Simulation summary

r2SCAN predicts that tetragonal CrMoO<sub>4</sub> [P-42<sub>1</sub>m] has a largest atomic magnetic moment of 2.42 Bohr magnetons, a μ<sub>0M</sub> of 0.74 T and an energy of the lowest non-ferromagnetic order relative to the ferromagnetic state of 7 meV per magnetic atom.

r²SCAN+U+rVV10 predicts that huebnerite manganese tungsten oxide has a largest atomic magnetic moment of 4.16 Bohr magnetons, a μ<sub>0M</sub> of 0.00 T and an energy of the lowest non-ferromagnetic order relative to the ferromagnetic state of -6 meV per magnetic atom. As measured, it has an ordered moment of 4.42 μB (for Mn).

r²SCAN+D3 predicts that Ti2RhH2 [I4/mmm] has a largest atomic magnetic moment of 0.15 Bohr magnetons, a μ<sub>0M</sub> of 0.14 T, a modulus of the electron spin polarization P(E<sub>F</sub>) of 22 % and an energy of the lowest non-ferromagnetic order relative to the ferromagnetic state of 2.6 meV per magnetic atom.

PBE gives tetragonal MnCo [I4<sub>1</sub>/amd] a largest atomic magnetic moment of 2.25 Bohr magnetons, a μ<sub>0M</sub> of 0.00 T, a modulus of the electron spin polarization P(E<sub>F</sub>) of 0.0 % and an energy of the lowest non-ferromagnetic order relative to the ferromagnetic state of -196 meV per magnetic atom.

r2SCAN gives orthorhombic EuMgPt [Pnma] a largest atomic magnetic moment of 6.78 Bohr magnetons, a μ<sub>0M</sub> of 1.21 T, a modulus of the electron spin polarization P(E<sub>F</sub>) of 49 % and an energy of the lowest non-ferromagnetic order relative to the ferromagnetic state of 6 meV per magnetic atom.

r2SCAN predicts that monoclinic CsNa<sub>2</sub>FeAs<sub>2</sub> [C2/m] has a largest atomic magnetic moment of 3.59 Bohr magnetons and a μ<sub>0M</sub> of 0.35 T.

r2SCAN predicts that tetragonal YCo<sub>9</sub>Si<sub>4</sub> [I4/mcm] (remark: the magnetic order is undecided) has a largest atomic magnetic moment of 1.65 Bohr magnetons, a μ<sub>0M</sub> of 0.70 T and a modulus of the electron spin polarization P(E<sub>F</sub>) of 58 %. Experimentally, YCo9Si4 (I4/mcm) has a net moment of 0.114 μB/atom (roughly, at 2 K, from an Arrott plot of magnetisation, on a polycrystal).

r²SCAN+U gives triclinic NiV<sub>2</sub>O<sub>6</sub> [P-1] a largest atomic magnetic moment of 1.67 Bohr magnetons, a μ<sub>0M</sub> of 0.00 T and an energy of the lowest non-ferromagnetic order relative to the ferromagnetic state of -1 meV per magnetic atom.

PBE gives tetragonal LaMn<sub>2</sub>Ge<sub>2</sub> [I4/mmm] a largest atomic magnetic moment of 3.00 Bohr magnetons, a μ<sub>0M</sub> of 0.00 T, a modulus of the electron spin polarization P(E<sub>F</sub>) of 0.0 % and an energy of the lowest non-ferromagnetic order relative to the ferromagnetic state of -62 meV per magnetic atom. Experiment gives LaMn2Ge2 (I4/mmm) an ordered moment of 3 μB (for Mn, 2 K, neutron diffraction) and a saturation moment per atom of 0.62 μB (single crystal, 0 K, magnetization).

r²SCAN+U gives tetragonal Na<sub>2</sub>Ac<sub>2</sub>V<sub>3</sub>O<sub>10</sub> [I4/mmm] a largest atomic magnetic moment of 0.75 Bohr magnetons, a μ<sub>0M</sub> of 0.00 T and an energy of the lowest non-ferromagnetic order relative to the ferromagnetic state of -51 meV per magnetic atom.

r2SCAN gives rhombohedral LiVTc<sub>2</sub>O<sub>6</sub> [R3] a largest atomic magnetic moment of 1.52 Bohr magnetons, a μ<sub>0M</sub> of 0.23 T and an energy of the lowest non-ferromagnetic order relative to the ferromagnetic state of -202 meV per magnetic atom.

r²SCAN+U predicts that monoclinic Cr<sub>3</sub>MoO<sub>8</sub> [C2/m] has a largest atomic magnetic moment of 2.26 Bohr magnetons, a μ<sub>0M</sub> of 0.77 T, a modulus of the electron spin polarization P(E<sub>F</sub>) of 100 % and an energy of the lowest non-ferromagnetic order relative to the ferromagnetic state of 12.6 meV per magnetic atom.

r²SCAN+U gives cubic SrNi<sub>2</sub>F<sub>6</sub> [Fm-3m] a largest atomic magnetic moment of 1.72 Bohr magnetons, a μ<sub>0M</sub> of 0.00 T and an energy of the lowest non-ferromagnetic order relative to the ferromagnetic state of -84 meV per magnetic atom.

PBE+U predicts that monoclinic FeRuBr<sub>6</sub> [C2/m] (remark: the magnetic order is undecided) has a largest atomic magnetic moment of 3.60 Bohr magnetons, a μ<sub>0M</sub> of 0.00 T, a modulus of the electron spin polarization P(E<sub>F</sub>) of 0.0 % and an energy of the lowest non-ferromagnetic order relative to the ferromagnetic state of -1 meV per magnetic atom.

r2SCAN gives tetragonal Mn<sub>3</sub>Os [P4/mmm] a largest atomic magnetic moment of 3.61 Bohr magnetons, a μ<sub>0M</sub> of 0.81 T, a modulus of the electron spin polarization P(E<sub>F</sub>) of 17 % and an energy of the lowest non-ferromagnetic order relative to the ferromagnetic state of -468 meV per magnetic atom.

r²SCAN+U predicts that triclinic Cs<sub>5</sub>Ni<sub>2</sub>Au<sub>3</sub>O<sub>10</sub> [P1] (remark: the magnetic order is undecided) has a largest atomic magnetic moment of 0.83 Bohr magnetons, a μ<sub>0M</sub> of 0.05 T and an energy of the lowest non-ferromagnetic order relative to the ferromagnetic state of 0.0 meV per magnetic atom.

r²SCAN+U gives tetragonal Li<sub>2</sub>Co<sub>2</sub>(SO<sub>4</sub>)<sub>3</sub> [I-4] a largest atomic magnetic moment of 2.53 Bohr magnetons, a μ<sub>0M</sub> of 0.00 T and an energy of the lowest non-ferromagnetic order relative to the ferromagnetic state of -1 meV per magnetic atom.

r²SCAN+U+rVV10 gives orthorhombic LiTiCl<sub>3</sub> [F222] a largest atomic magnetic moment of 1.55 Bohr magnetons, a μ<sub>0M</sub> of 0.00 T and an energy of the lowest non-ferromagnetic order relative to the ferromagnetic state of -14 meV per magnetic atom.

r²SCAN+U predicts that Ni2TiO4 [I4/mmm] has a largest atomic magnetic moment of 1.64 Bohr magnetons, a μ<sub>0M</sub> of 0.00 T and an energy of the lowest non-ferromagnetic order relative to the ferromagnetic state of -107 meV per magnetic atom.

r²SCAN+rVV10 predicts that K3NiO3 [C2/m] has a largest atomic magnetic moment of 1.78 Bohr magnetons, a μ<sub>0M</sub> of 0.00 T and an energy of the lowest non-ferromagnetic order relative to the ferromagnetic state of -4 meV per magnetic atom.

r2SCAN gives FeGeO<sub>3</sub> clinopyroxene a largest atomic magnetic moment of 3.47 Bohr magnetons, a μ<sub>0M</sub> of 0.00 T and an energy of the lowest non-ferromagnetic order relative to the ferromagnetic state of -5 meV per magnetic atom.

r2SCAN gives tetragonal GdCo<sub>2</sub>Be<sub>2</sub> [I4/mmm] a largest atomic magnetic moment of 7.18 Bohr magnetons, a μ<sub>0M</sub> of 0.91 T, a modulus of the electron spin polarization P(E<sub>F</sub>) of 20 % and an energy of the lowest non-ferromagnetic order relative to the ferromagnetic state of -55.7 meV per magnetic atom.

r2SCAN predicts that Co3NbN4 [P-43m] has a largest atomic magnetic moment of 1.87 Bohr magnetons, a μ<sub>0M</sub> of 0.27 T, a modulus of the electron spin polarization P(E<sub>F</sub>) of 71 % and an energy of the lowest non-ferromagnetic order relative to the ferromagnetic state of -131 meV per magnetic atom.

r²SCAN+U gives monoclinic ZnMnCrO<sub>4</sub> [C2/c] a largest atomic magnetic moment of 3.33 Bohr magnetons, a μ<sub>0M</sub> of 0.00 T and an energy of the lowest non-ferromagnetic order relative to the ferromagnetic state of -35 meV per magnetic atom.

r2SCAN predicts that orthorhombic VCo<sub>5</sub>Pt<sub>2</sub> [Pmmn] has a largest atomic magnetic moment of 2.10 Bohr magnetons, a μ<sub>0M</sub> of 0.89 T and a modulus of the electron spin polarization P(E<sub>F</sub>) of 36 %.

r²SCAN+U gives orthorhombic Fe<sub>3</sub>GaO<sub>6</sub> [Pna2<sub>1</sub>] a largest atomic magnetic moment of 3.91 Bohr magnetons, a μ<sub>0M</sub> of 0.55 T and an energy of the lowest non-ferromagnetic order relative to the ferromagnetic state of -172 meV per magnetic atom.

r²SCAN+U predicts that tetragonal Ni<sub>2</sub>FeOF<sub>5</sub> [P-42<sub>1</sub>m] has a largest atomic magnetic moment of 3.91 Bohr magnetons, a μ<sub>0M</sub> of 0.00 T and an energy of the lowest non-ferromagnetic order relative to the ferromagnetic state of -49 meV per magnetic atom.

r²SCAN+rVV10 predicts that SrFe2Se4 [I422] has a largest atomic magnetic moment of 3.35 Bohr magnetons, a μ<sub>0M</sub> of 0.00 T and an energy of the lowest non-ferromagnetic order relative to the ferromagnetic state of -512.8 meV per magnetic atom.

r2SCAN predicts that W6Co16Si7 [Fm-3m] has a largest atomic magnetic moment of 0.93 Bohr magnetons, a μ<sub>0M</sub> of 0.00 T, a modulus of the electron spin polarization P(E<sub>F</sub>) of 0.0 % and an energy of the lowest non-ferromagnetic order relative to the ferromagnetic state of -13.6 meV per magnetic atom.

r²SCAN+U+rVV10 predicts that triclinic MnRuBr<sub>5</sub> [P1] has a largest atomic magnetic moment of 4.44 Bohr magnetons, a μ<sub>0M</sub> of 0.00 T and an energy of the lowest non-ferromagnetic order relative to the ferromagnetic state of -30 meV per magnetic atom.

r2SCAN gives orthorhombic Cr<sub>2</sub>NbN<sub>3</sub> [Immm] a largest atomic magnetic moment of 2.31 Bohr magnetons, a μ<sub>0M</sub> of 0.94 T, a modulus of the electron spin polarization P(E<sub>F</sub>) of 1 % and an energy of the lowest non-ferromagnetic order relative to the ferromagnetic state of 60 meV per magnetic atom.

r2SCAN predicts that Fe8P [R-3] has a largest atomic magnetic moment of 2.74 Bohr magnetons, a μ<sub>0M</sub> of 2.32 T, a modulus of the electron spin polarization P(E<sub>F</sub>) of 39 % and an energy of the lowest non-ferromagnetic order relative to the ferromagnetic state of 220 meV per magnetic atom.